| Compound | Space group | Functional | Volume [Å³/atom] | experiment |
|---|---|---|---|---|
| SnC7 | P-43m | vdW-DF-cx | 8.1 | - |
| MoWCoNi2Si4 | Cm | HSE06 | 13.8 | - |
| Ir3Zr2Mg | P4/mmm | PBEsol | 16.7 | - |
| Ga3IrScY2Ge2 | Amm2 | r²SCAN+SOC | 18.9 | - |
| Ta5WPt2 | P-4m2 | r²SCAN | 17.0 | - |
| SnGa5La3O14 | P321 | r²SCAN | 13.4 | volume = 13.19 Å³/atom (diffraction) |
| Sc3Pd2Zn | P4/mmm | r²SCAN | 18.0 | - |
| Al2ZnCu3 | Imma | r²SCAN | 12.7 | - |